Simulation summary

## TiO$_2$-B
DFT-r2SCAN results
remark: without LO-TO splitting
highest optical phonon frequency at Γ: 851 cm⁻¹
experiment: TiO2 (C2/m): highest zone-centre phonon = 857 cm⁻¹ (nanostructure, Raman spectroscopy)

## ordered In$_{0.5}$Ga$_{0.5}$Bi [Pmm2]
DFT-PBEsol results
remark: without LO-TO splitting
highest optical phonon frequency at Γ: 126 cm⁻¹

## KSbS$_2$ [C2/c], +1.5% strain applied along the [010] axis
DFT-r2SCAN results
remark: without LO-TO splitting
highest optical phonon frequency at Γ: 336 cm⁻¹

## TaSi$_4$C$_4$Sn [P3m1]
DFT-PBEsol results
remark: without LO-TO splitting
highest optical phonon frequency at Γ: 889 cm⁻¹

## BP [P-6m2], -2% strain applied along the [1-100] axis
GFN1-xTB (tight binding) results
remark: without LO-TO splitting
highest optical phonon frequency at Γ: 958 cm⁻¹
experiment: unstrained BP (zinc blende, F-43m): highest zone-centre phonon = 794 cm⁻¹ (300 K, Raman scattering)

## V$_8$N (vanadium nitride) [Fm-3m]
DFT-r2SCAN results
remark: without LO-TO splitting
highest optical phonon frequency at Γ: 643 cm⁻¹

## HfZr$_2$Ru$_3$ intermetallic [P4/mmm]
DFT-r2SCAN results
remark: without LO-TO splitting
highest optical phonon frequency at Γ: 266 cm⁻¹

## NaYOsH$_6$ (sodium yttrium osmium hydride) [F-43m], P = 8 GPa
DFT-r2SCAN results
remark: without LO-TO splitting
highest optical phonon frequency at Γ: 2045 cm⁻¹

## ScTiAuGa [P4mm]
DFT-HSE06 results
remark: without LO-TO splitting
highest optical phonon frequency at Γ: 228 cm⁻¹

## CsRbHCl [R3m], +1.6% (0001) biaxial strain
DFT (LDA) results
remark: without LO-TO splitting
highest optical phonon frequency at Γ: 573 cm⁻¹

## Zr$_2$CoGe (zirconium cobalt germanide) [P2$_1$/m]
SevenNet-0 (machine-learned potential) results
remark: without LO-TO splitting
highest optical phonon frequency at Γ: 225 cm⁻¹

## NiAs-type NbS [P6$_3$/mmc], +3% (10-10) biaxial strain
AM05 results
remark: without LO-TO splitting
highest optical phonon frequency at Γ: 369 cm⁻¹

## BaCuGe$_3$ (barium copper germanide) [I4mm]
DFT-HSE06 results
remark: without LO-TO splitting
highest optical phonon frequency at Γ: 218 cm⁻¹

## Mg$_3$Pb$_4$S$_7$ (magnesium lead sulfide) [R-3m], uniaxially strained by +2.25% along [0001], zero transverse strain
PET-MAD-S 1.6 (machine-learned potential) results
remark: without LO-TO splitting
highest optical phonon frequency at Γ: 323 cm⁻¹

## CsNa2RhCl6 [R-3, #148], using the CsAg2RhCl6 cell parameters
DFT-r2SCAN results
remark: without LO-TO splitting
highest optical phonon frequency at Γ: 311 cm⁻¹

## SrSnF$_6$ (strontium tin fluoride) [P312]
DFT-PBEsol results
remark: without LO-TO splitting
highest optical phonon frequency at Γ: 570 cm⁻¹

## SrHg$_2$Ge$_2$ (strontium mercury germanide) [I4/mmm]
PET-OMAD-S (machine-learned potential) results
remark: without LO-TO splitting
highest optical phonon frequency at Γ: 138 cm⁻¹

## TaRuCu2 [I4/mmm]
DFT-PBEsol results
remark: without LO-TO splitting
highest optical phonon frequency at Γ: 239 cm⁻¹

## NaYO2 [P63/mmc], +2% uniaxial strain along [11-20]
DFT-r2SCAN results
remark: without LO-TO splitting
highest optical phonon frequency at Γ: 527 cm⁻¹

## Ti$_3$NbC$_3$N [Amm2]
SevenNet-l3i5 (machine-learned potential) results
remark: without LO-TO splitting
highest optical phonon frequency at Γ: 700 cm⁻¹

## CaIrRhO$_6$ (calcium iridium rhodium oxide) [P312], at the lattice parameters of BaIrRhO$_6$
DFT-r2SCAN results
remark: without LO-TO splitting
highest optical phonon frequency at Γ: 628 cm⁻¹

## GaBiCl$_6$ (gallium bismuth chloride) [P312]
HSE06+D3 results
remark: without LO-TO splitting
highest optical phonon frequency at Γ: 277 cm⁻¹

## AgAl$_3$As$_2$Se$_2$ [P-4m2]
DFT-PBEsol results
remark: without LO-TO splitting
highest optical phonon frequency at Γ: 392 cm⁻¹

## 1T-GeI$_2$, +1.5% (0001) biaxial strain, out-of-plane dimension fixed
DFT (LDA) results
remark: without LO-TO splitting
highest optical phonon frequency at Γ: 174 cm⁻¹

## CuAu-type NbIr, -0.5% strain applied along the [100] axis
DFT-HSE06 results
remark: without LO-TO splitting
highest optical phonon frequency at Γ: 211 cm⁻¹

## zinc-blende BeTe
DFT-PBEsol results
remark: without LO-TO splitting
highest optical phonon frequency at Γ: 470 cm⁻¹
experiment: BeTe (F-43m): highest zone-centre phonon = 461 cm⁻¹ (film, Raman scattering)

## SrMgO2 [P3121]
DFT-PBEsol results
remark: without LO-TO splitting
highest optical phonon frequency at Γ: 640 cm⁻¹

## Ba$_2$In$_2$O$_5$ (barium indium oxide) [P4/mmm]
DFT-PBEsol results
remark: without LO-TO splitting
highest optical phonon frequency at Γ: 698 cm⁻¹

## Hf$_2$WN$_3$ (hafnium tungsten nitride) [Immm]
DFT-r2SCAN results
remark: without LO-TO splitting
highest optical phonon frequency at Γ: 545 cm⁻¹

## 2H-GaS, shear strain of +3.38% between the [1-100] and [11-20] directions
rVV10 results
remark: without LO-TO splitting
highest optical phonon frequency at Γ: 343 cm⁻¹
experiment: unstrained GaS (layered hexagonal, P63/mmc): highest zone-centre phonon = 359 cm⁻¹ (Raman spectroscopy)

## 1T-VS$_2$ [P-3m1]
DFT (LDA) results
remark: without LO-TO splitting
highest optical phonon frequency at Γ: 458 cm⁻¹
experiment: highest zone-centre phonon = 390 cm⁻¹ (powder, 5 K, far-infrared absorption in a CsI pellet)

## HfIrCu intermetallic [Cmcm]
DFT-HSE06 results
remark: without LO-TO splitting
highest optical phonon frequency at Γ: 232 cm⁻¹